Computed values

With PBEsol, we obtain for zinc-blende MnSb a density of states within about 0.4 eV of the Fermi level of 0.624 states/eV per atom, a spin polarisation near the Fermi level of 19.12 %, a largest spin moment on one atom of 3.814 μB and an energy relative to the P63/mmc structure of 597.7 meV/atom. Experiment gives MnSb (P63/mmc) an ordered moment of 3.3 μB (powder, for Mn, 293 K, form factor extrapolated to H = 0, neutron diffraction).

With PBEsol, we obtain for AuNi3 (Imm2) (under biaxial strain of +0.5% in the (010) plane) a density of states within about 0.2 eV of the Fermi level of 1.682 states/eV per atom, a mean Fermi velocity of 1.753 10⁵ m/s, a spin polarisation near the Fermi level of -76.05 %, a largest spin moment on one atom of 0.561 μB, an energy relative to the unstrained cell of 0.768 meV/atom and a mean in-plane stress, positive in tension of 1.767 GPa.

With PBE0@PBE, we obtain for BaSrZr2O6 (P4/mmm) a computed band gap of 5.77 eV.

With PET-OMat-S (machine-learned potential), we obtain for FeAl (Pm-3m) a volume of 11.9 Å³ per atom. When it is measured, the volume is 12.32 Å³/atom (diffraction).

Calculations on a nanosheet of ordered Sn0.5Ge0.5Se2 (at the lattice parameters of SnGeS4) with PBEsol yield a work function of 5.17 eV.

With PBEsol, we obtain for TaNbO5 (P21/m) a shortest distance from Nb to its first shell of neighbours of 1.793 Å and a longest distance from Nb to its first shell of neighbours of 2.191 Å.

With PET-MAD-S 1.6 (machine-learned potential), we obtain for ordered GaAs0.5P0.5 (P2_1/m) a formation energy of -0.34 eV per atom.

With MACE-MPA-0 (machine-learned potential), we obtain for Ta2CrC3 (Immm) a lowest optical phonon at the zone centre (negative if imaginary) of -73.32 cm⁻¹.